When LuO2 (No. 12) is calculated with MACE-MPA-0 (machine-learned potential), the volume is 12 Å³ per atom.
When ferroelectric LiNbO3 (R3c) (+2.4% uniaxial strain along [0001]) is calculated with QSGW, the theoretical band gap is 6.3 eV. In experiments on unstrained LiNbO3 (trigonal, R3c), the band gap is 4.0 eV.
When ordered In0.75Ga0.25Te0.25Se0.5S0.25 (No. 6) is calculated with r²SCAN, the density is 5.525 g/cm³, the mean distance to the nearest neighbour is 2.582 Å, the lattice constant a is 4.934 Å, the lattice constant b is 4.096 Å, the lattice constant c is 10.88 Å and the β of the conventional cell is 91.15 °.
We ran M11 on GeSi2 (No. 119) (-3% biaxial strain in the (001) plane, other dimensions held) and found that its theoretical band gap is 4.6 eV.
When Ac2O2Se (P-3m1) is calculated with r²SCAN, the static dielectric constant is 14.
When RbNaO (No. 166) is calculated with AM05 (remark: doubtful: it relaxed to a cell whose proportions differ from the given one's by over 8%), the theoretical band gap is 0.5 eV.
We ran GGA-PBEsol on Tl2ZnF4 (No. 139) and found that its hole mass (harmonic mean over directions) is 1.613 m_e, its elastic constant C11 is 79.84 GPa, its elastic constant C12 is 33.49 GPa, its elastic constant C13 is 33.40 GPa and its elastic constant C33 is 67.19 GPa.
We ran MACE-MPA-0 (machine-learned potential) on chalcopyrite magnesium silicon phosphide (+0.75% shear strain between [100] and [001]) and found that its energy relative to the unstrained cell is 0.169 meV/atom and its shear stress is 0.344 GPa.
We ran PET-MAD-S 1.6 (machine-learned potential) on Ga3Al4P6As (No. 160) and found that its lowest optical phonon at the zone centre (negative if imaginary) is 41.93 cm⁻¹, its mean lattice thermal conductivity at 300 K is 38.15 W/(m K), its lattice thermal conductivity across the c axis at 300 K is 45.10 W/(m K), its lattice thermal conductivity along the c axis at 300 K is 24.25 W/(m K) and its mean lattice thermal conductivity at 300 K with a single isotope of each element is 38.86 W/(m K).
When SrAl2TiO6 (No. 148) is calculated with rigid-ion Morse (force field), the shear modulus (Hill average) is 50.18 GPa, the Young's modulus (Hill average) is 129.6 GPa, the elastic constant C11 is 283.0 GPa, the elastic constant C12 is 109.0 GPa, the elastic constant C13 is 43.69 GPa and the elastic constant C33 is 107.9 GPa.
When famatinite (Cu3SbS4) (+2.4% biaxial strain in the (100) plane) is calculated with PET-MAD-S 1.6 (machine-learned potential), the volume is 20 Å³ per atom. Experimentally, unstrained Cu3SbS4 (I-42m) has a volume of 19.49 Å³/atom (diffraction).
We ran PET-MAD-S 1.6 (machine-learned potential) on ordered Ga0.75Al0.25As0.5Sb0.5 (No. 156) (-2% biaxial strain in the (11-20) plane) and found that its lowest optical phonon at the zone centre (negative if imaginary) is 42.10 cm⁻¹.
When RhIn2 (Fm-3m) (on the lattice of AuIn2) is calculated with HSE (remark: without LO-TO splitting), the highest zone-center phonon is 110 cm⁻¹.
We ran r²SCAN on YScHf2Ag2 (P-1) and found that its density is 8.898 g/cm³, its mean distance to the nearest neighbour is 2.980 Å, its lattice constant a is 6.021 Å, its lattice constant b is 6.021 Å, its lattice constant c is 8.096 Å and its mean distance from Sc to its 12 nearest neighbours is 3.160 Å.
We ran PET-OMat-S (machine-learned potential) on Mg2PN3 (No. 36) (+2% biaxial strain in the (100) plane) and found that its mean lattice thermal conductivity at 300 K is 20.99 W/(m K) and its mean lattice thermal conductivity at 300 K with a single isotope of each element is 21.50 W/(m K).
We ran GGA-PBEsol on BaSrZn2SiGa (No. 156) (on the lattice of BaSrZn2SiSn) and found that its resistivity from phonons at 300 K (in the basal plane) is 57.82 μΩ cm, its resistivity from phonons at 300 K (along c) is 143.9 μΩ cm, its electron-phonon coupling constant λ is 0.488 and its electrons' mean free path at 300 K is 3.480 nm.
We ran PET-OMat-S (machine-learned potential) on Ru2N (No. 166) (at 8 GPa) (remark: without LO-TO splitting) and found that its highest zone-center phonon is 410 cm⁻¹.
We ran PBEsol+D3(BJ) on B3 beryllium sulfide and found that its theoretical smallest direct gap is 5.523 eV.
We ran GGA-PBEsol on MgGeBi2 (No. 122) and found that its lowest optical phonon at the zone centre (negative if imaginary) is 10.53 cm⁻¹.
We ran LDA on Zr3S5Se (No. 146) and found that its lowest optical phonon at the zone centre (negative if imaginary) is 70.18 cm⁻¹.
We ran GGA-PBEsol on W4C3 (No. 139) and found that its density of states within about 0.2 eV of the Fermi level is 0.383 states/eV per atom, its shear modulus (Hill average) is 217.8 GPa, its Young's modulus (Hill average) is 545.2 GPa, its elastic constant C11 is 822.1 GPa, its elastic constant C12 is 123.0 GPa and its elastic constant C13 is 152.0 GPa.
When ordered Sn0.4Si0.1Ge0.5 (No. 8) is calculated with HSE, the formation energy is 0.1 eV per atom.
We ran r²SCAN on 33R-silicon carbide (+3% biaxial strain in the (0001) plane, other dimensions held) and found that its mean distance to the nearest neighbour is 1.901 Å, its shortest distance from C to its first shell of neighbours is 1.898 Å and its longest distance from C to its first shell of neighbours is 1.933 Å.
We ran GGA-PBEsol on CsRb2Au3Br6 (No. 12) (on the lattice of CsK2Au3Br6) (remark: without LO-TO splitting) and found that its highest zone-center phonon is 258 cm⁻¹.
When alpha-TiAu (+0.8% uniaxial strain along [001]) is calculated with GGA-PBEsol, the theoretical band gap is 0.0 eV.
We ran r²SCAN0+SOC on InGa3As2Sb2 (R3m) (-1.5% biaxial strain in the (11-20) plane) and found that its volume is 26 Å³ per atom.
We ran TASK on Zn3STe2 (No. 44) and found that its hole mass (harmonic mean over directions) is 0.313 m_e.
We ran r²SCAN on L12 MnPt3 and found that its theoretical band gap is 0.0 eV.
When CdTi (No. 187) is calculated with optB88-vdW, the volume is 19 Å³ per atom. When CdTi (P4/nmm) is measured, the volume is 18.88 Å³/atom (diffraction).
When Sc2SnSe (No. 166) (on the lattice of Sc2GeSe) is calculated with LDA, the density of states within about 0.2 eV of the Fermi level is 0.430 states/eV per atom and the mean Fermi velocity is 3.757 10⁵ m/s.
When Li2TiF6 (lithium hexafluorotitanate) (No. 162) is calculated with GW (G0W0 from HSE06), the theoretical smallest direct gap is 9.665 eV.
When RbNa2AgO2 (No. 58) is calculated with mBJ, the electron effective mass is 0.99 electron masses.